Crystal; Symmetry; Case; Theory; Average volume per atom [Å^3/atom]; observed
Sc2BiSe; R-3m; -; r2SCAN+rVV10; 23; -
MgV4O10; P-1; -; r2SCAN+U; 12; -
FeIn(BO3)2; R-3; -; DFT-r2SCAN; 10; -
BaBiO2(NO3); Cm; -; DFT-r2SCAN; 17; -
Zr2Ti2Co2In5; P2/m; -; DFT-r2SCAN; 19; -
LiTaO3; Pnma; -; r2SCANh; 10; LiTaO3 (R3c): volume = 10.56 Å³/atom (diffraction)
NdTa2N4; Cmcm; -; DFT-r2SCAN; 12; -
Li7VAs4; C2/c; -; DFT-r2SCAN; 18; -
Gd3FeO6; Cmc2_1; -; r2SCAN+U; 14; -
Cr9CoB6; I4/m; -; DFT-r2SCAN; 9; -
SrIr6Si4; P-6m2; -; DFT-r2SCAN; 15; -
Ba2ZnS3; Pnma; -; DFT-r2SCAN; 27; volume = 26.74 Å³/atom (diffraction)
beta-silver orthovanadate; -; -; r2SCAN+rVV10; 15; Ag3VO4 (C2/c): volume = 14.58 Å³/atom (100 K, diffraction)
Sr8Rh16B16F; C2; spin-paired calculation; DFT-r2SCAN; 15; -
PbZrO4; Pnc2; -; DFT-r2SCAN; 13; -
Na3AgSe2; Ibam; -; DFT-r2SCAN; 26; -
TiNb3O6; R-3; -; DFT-HSE06; 13; -
ZrCoGe3; Pbcm; -; DFT-r2SCAN; 16; -
Lu7ScTa8O32; C2; -; r2SCANh; 12; -
CaLaScSi2; P4/mbm; -; DFT-r2SCAN; 25; -
MgZn15Ge16P32; I-4; -; DFT-r2SCAN; 20; -
BaFeF4; Cmc2_1; -; r2SCAN+U; 15; volume = 15.33 Å³/atom (diffraction)
Zn7Ta8MoO28; P1; -; DFT-r2SCAN; 13; -
Y15WO18(O2)7; Cm; -; DFT-r2SCAN; 13; -